## niobium arsenide NbAs [No. 109]
LDA results
V/N: 17 Å³ per atom
observed: volume = 17.39 Å³/atom (diffraction)

## TaSbO5 [Amm2]
LDA results
hole conductivity effective mass (directional harmonic mean): 1.966 m₀

## barium zirconium lead oxide Ba₂ZrPbO₆ [No. 123], -3% uniaxial strain along [001]
PBEsol results
unit-cell edge length a: 4.263 Å
cell parameter along the c axis: 8.170 Å
mass density: 7.484 g/cm³
mean nearest-neighbour distance: 2.251 Å
smallest first-neighbour distance of oxygen: 2.005 Å
distance from oxygen to the furthest atom in its first coordination sphere: 2.131 Å

## LiBiTi2O6 [R3], -2% biaxial strain in the (0001) plane
PBEsol results
remark: doubtful
electron band mass: 1.62 m₀

## HfTi₄C₂N₃ [No. 44], +2% biaxial strain in the (001) plane
PET-OMat-S (machine-learned potential) results
strain energy: 14.03 meV per atom
average of the two in-plane principal stresses (tension taken as positive): 10.51 GPa

## cubic perovskite NaNbO₃
GW (G0W0@PBE) results
calculated smallest direct gap: 3.438 eV
observed: NaNbO3 (Pbcm): smallest direct gap = 4.45 eV (295 K, spectroscopic ellipsometry)

## delta′-NbN [No. 194], started as NiAs type
LDA results
remark: doubtful: it includes the strain energy of another functional's geometry
relative total energy (P63/mmc phase taken as zero): 138.7 meV per atom

## ordered In₀.₆₂₅Ga₀.₃₇₅N [No. 81], +1% biaxial strain in the (001) plane
PBE results
strain energy: 1.371 meV per atom
average of the two in-plane principal stresses (tension taken as positive): 1.560 GPa

## hcp Hf [No. 194]
r²SCAN results
lowest ω_opt(Γ) (< 0 if imaginary): 86.70 1/cm

## aluminum nitride AlN [No. 194]
GW (G0W0@PBE) results
calculated band-gap energy: 6.1 eV
observed: AlN (hexagonal, P63mc): band gap = 5.9 eV (293 K)

## MoSb [P63/mmc], on the lattice of CrSb
r²SCAN results
net magnetization: 0.9 Bohr magnetons per atom

## Sr2HfSnO6 [Fm-3m]
r²SCAN results
remark: doubtful
hole conductivity effective mass (directional harmonic mean): 1.193 m₀